Calculated properties

compound; symmetry; case; observed; theory; remark; result
rhombohedral ScInO3; R-3c, No. 167; -; -; GGA-PBE; -; volume 12.7 Å³/atom
rhombohedral Al2BiScO6; R3, No. 146; -; -; GGA-PBE; -; "elastic constant C13 68.65 GPa; elastic constant C33 228.0 GPa; elastic constant C44 80.27 GPa; Poisson's ratio (Hill average) 0.258; longitudinal speed of sound in a polycrystal 6.597 km/s; transverse speed of sound in a polycrystal 3.769 km/s"
orthorhombic AlGa3Sb4; Amm2, No. 38; -; -; DFT-LDA; doubtful: the gap is so narrow that the bands may be inverted; hole mass (harmonic mean over directions) 0.047 m_e
tetragonal GaInN2; P4/mmm, No. 123; 20 GPa; -; TPSS; doubtful; density of states within about 0.2 eV of the Fermi level 0.062 states/eV per atom
rhombohedral PbRb2SeSO6; R-3m, No. 166; -; -; WC; doubtful: it includes the strain energy of another functional's geometry; energy of formation -1.41 eV/atom
rhombohedral Co3ScLi4O8; R-3m, No. 166; -; -; PBE+U; -; energy of formation -2.12 eV/atom
LaAuAl3; I4mm; -; -; MACE-MPA-0 (machine-learned potential); without LO-TO splitting; top optical phonon 329 cm-1
tetragonal ZnMg2N2; I4/mmm, No. 139; -; -; PET-OMat-S (machine-learned potential); -; elastic constant C44 35.29 GPa
tetragonal ZnSn2Pb3S6; P4mm, No. 99; 1 GPa; -; GGA-PBEsol; -; volume 23.4 Å³/atom
Ga5P2As3; I-4m2; +1% uniaxial strain along [100], other dimensions held; unstrained GaAs0.6P0.4 (alloy, F-43m): band gap 1.91 eV (300 K); vdW-DF-C09; -; computed smallest direct gap 0.504 eV
Cu2OSe; P-4m2; -1.6% biaxial strain in the (001) plane; -; PET-OMat-S (machine-learned potential); -; "energy relative to the unstrained cell 2.000 meV/atom; mean in-plane stress, positive in tension -1.290 GPa"
tetragonal Al5ZnCu3Mn3; P4mm, No. 99; -; -; GGA-PBEsol; -; "density of states within about 0.4 eV of the Fermi level 0.448 states/eV per atom; spin polarisation near the Fermi level -20.82 %; largest spin moment on one atom 2.298 μB"